Simulation summary

| Compound | Symmetry | Case | Functional | Remark | Result | observed |
|---|---|---|---|---|---|---|
| rhombohedral intermetallic Ba4ZnCdSn2 | R-3m | - | GGA-PBE | without LO-TO splitting | highest-frequency Γ mode without LO–TO splitting 92 cm-1 | - |
| WMo3STe7 | Pm | - | r2SCAN+D3(BJ) | - | formation enthalpy -0.29 eV per atom | - |
| tetragonal LiBSiSe4 | I-4 | - | PBE0@PBE | - | calculated band-gap energy 4.12 eV | - |
| trigonal ordered Cd0.5Mg0.5Te | P3m1 | (0001) plane strained biaxially by +1.6%, remaining dimensions unchanged | GLLB-SC | - | me* 0.14 m_0 | - |
| ThSbTe | P4/nmm | +1.5% biaxial strain in the (001) plane, other dimensions held | MACE-MPA-0 (machine-learned potential) | - | strain energy 7.871 meV per atom; average in-plane stress (tensile positive) 2.702 GPa | - |
| wurtzite CdO | P63mc | - | r²SCAN | - | average volume per atom 16.5 A^3/atom | CdO (Fm-3m): volume = 12.94 Å³/atom (diffraction) |
| trigonal MoGeC2 | P3m1 | - | r²SCAN | - | D(E) averaged from about 0.2 eV below to about 0.2 eV above EF 0.420 states/eV per atom | - |
| monoclinic ordered Mg0.125Zn0.875Te | Pm | - | GGA-PBEsol | - | me* 0.10 m_0 | - |
| half-Heusler ErPtBi | - | - | revPBE | - | magnetic moment 0.87 μ_B/atom | - |
| GeSiCSn | R3m | +1% uniaxial strain along [0001] | GGA-PBEsol | - | average volume per atom 18.5 A^3/atom | - |
| trigonal Mg3Zn5S7Se | P3m1 | under biaxial strain of +2% in the (11-20) plane | GGA-PBEsol | - | cell parameter a 3.928 Å; c 25.99 Å; mass per unit volume 3.426 g cm⁻³; mean nearest-neighbour (NN) spacing 2.374 Å; shortest Mg–neighbor distance in the first coordination shell 2.419 Å; longest Mg–X distance (X = first-shell neighbor) 2.487 Å | - |
| Al5P2As3 | R3m | -0.5% biaxial strain in the (0001) plane | r²SCAN | - | calculated band-gap energy 1.67 eV | - |
| Ti2S3Se | P3m1 | - | PBE+D3(BJ) | - | average volume per atom 18.6 A^3/atom | - |
| orthorhombic ordered In0.75Al0.25P | Amm2 | +1% [010] uniaxial strain | GGA-PBE | - | calculated Eg (direct) 0.884 eV | In0.75Al0.25P (alloy, P63mc): band gap = 2.05 eV (nanostructure, 300 K, cathodoluminescence) |
| rhombohedral GeBiSbS4 | R3m | - | r²SCAN | - | calculated band-gap energy 0.27 eV | - |
| AuCu3-type ThSn3 | - | under biaxial strain of -2% in the (001) plane | r²SCAN | doubtful | strain energy 3.807 meV per atom | - |
| TlCl | Fm-3m | - | GGA-PBE | without LO-TO splitting | highest-frequency Γ mode without LO–TO splitting 62 cm-1 | TlCl (Pm-3m): zone-centre TO phonon = 63.71 cm⁻¹ |
| GeSi2O6 | C2 | +2.4% uniaxial strain along [001] | PET-OMAD-S (machine-learned potential) | - | average volume per atom 13.3 A^3/atom | - |
| cubic intermetallic Li2AgPb | F-43m | - | GGA-PBEsol | - | lowest q = 0 optical phonon frequency ν_opt (minus sign if imaginary) 109.4 cm-1 | - |
| CsCl-type ZrCu | - | - | PW91 | - | elastic stiffness c44 50.35 GPa; VRH Poisson's ratio 0.388; longitudinal wave velocity of the polycrystalline aggregate 4.750 km s⁻¹; polycrystalline transverse sound velocity 2.029 km s⁻¹; elastic Debye temperature θD 264.1 K | ZrCu (amorphous): Poisson's ratio = 0.39 (ultrasonic velocity), transverse speed of sound = 1.98 km/s (ultrasonic velocity), Debye temperature = 231 K |
| orthorhombic AlB7As8 | Fmm2 | - | r2SCAN+D3(BJ) | doubtful | orientationally averaged effective hole mass (harmonic average) 0.439 m_0 | - |
| hexagonal intermetallic MnV | P-6m2 | - | GGA-PBEsol | - | formation enthalpy 0.20 eV per atom | - |
| orthorhombic intermetallic RuCoPtNi | Pmmm | - | LAK | not the ground state; doubtful: it includes the strain energy of another functional's geometry | formation enthalpy -0.05 eV per atom | - |
| hexagonal ordered W0.5Mo0.5Se2 | P-6m2 | - | rVV10 | - | formation enthalpy -0.53 eV per atom | - |